With PBE+D3(BJ), we obtain for tetragonal PbGeO4 [I41md, tetragonal] an E_f of -1.1 eV per atom.

With DFT-LDA, we obtain for rhombohedral graphite (C) a mean atomic volume of 9 Å³ per atom. In experiments on it, the volume is 8.74 Å³/atom (diffraction).

Calculations on Pb2NbRuO6 [P4/mmm] with DFT (PBE) yield a magnetic moment per atom of 0.1 μB per atom.

Calculations on trigonal SrGaGeH [P3m1, trigonal] ((10-10) plane strained biaxially by -2%) with PET-OMat-S+D3(BJ) (machine-learned potential) yield an energy difference ΔE with respect to the unstrained lattice of 5.328 meV per atom and an avg. in-plane stress (+ = tension) of -2.382 GPa.

With DFT (PBE), we obtain for cubic IrIn [Pm-3m, cubic] (+3% biaxial strain in (001), no Poisson relaxation) (remark: without LO-TO splitting) a top zone-centre optical mode of 128 1/cm.

Calculations on VSe2 [P-3m1] with PBE+D3(BJ) yield a unit cell dimension a of 3.293 Å, a cell length c of 5.992 Å, a density ρ of 6.165 g/cc, a mean NN distance of 2.468 Å, a shortest center-to-vertex distance in the Se coordination polyhedron of 2.468 Å and a maximum distance from Se to its first-shell neighbors of 2.468 Å. As measured, it has a = 3.35, c = 6.1 Å (1T).

With DFT-LDA, we obtain for tetragonal Pt4AgCuIn2 [P4/mmm, tetragonal] a mean atomic volume of 15 Å³ per atom.

Calculations on tetragonal YBi2O4Cl [P4/mmm, tetragonal] (uniaxial ε_[001] = +2.25%, ε_⊥ = 0) with DFT (PBE) yield a lowest optical phonon frequency at Γ (imaginary shown as negative) of 51.67 1/cm, an orientationally averaged electronic relative permittivity ε_r,∞ of 5.381 and a directionally averaged long-wavelength refractive index of 2.320.

With RPBE, we obtain for tetragonal Sr2HfSnO6 [P4/mmm, tetragonal] an average electron effective mass of 0.36 m_e.

Calculations on trigonal GeSiO4 [P-3m1, trigonal] with MACE-MPA-0+D3(BJ) (machine-learned potential) yield a mean atomic volume of 19 Å³ per atom.

Calculations on tetragonal In2PAs [P-4m2, tetragonal] with AM05 (remark: doubtful: the gap is so narrow that the bands may be crossed or inverted) yield a computed minimum direct energy gap of 0.106 eV.

With DFT (PBEsol), we obtain for fluorite-type CoSi2 [Fm-3m] (-1.5% biaxial strain in the (110) plane) a mean atomic volume of 12 Å³ per atom. Experiment gives unstrained CoSi2 (Fm-3m) a volume of 12.87 Å³/atom (diffraction).

With PBE0, we obtain for Tl2LiInCl6 [P-3m1] (at 6 GPa) a computed electronic band gap of 4.9 eV.

Calculations on orthorhombic CoCdH3 [Cmcm, orthorhombic] (at p = 4 GPa) with optB88-vdW yield a DOS near E_F (about ±0.2 eV) of 0.152 states/eV per atom.

With DFT (PBE), we obtain for trigonal CdZnS2 [P3m1, trigonal] (uniaxially strained by +1% along [0001]) a computed electronic band gap of 1.3 eV.

With DFT (PBEsol), we obtain for trigonal CdHgBe2S4 [P3m1, trigonal] (remark: doubtful) an orientationally averaged electronic relative permittivity ε_r,∞ of 6.842.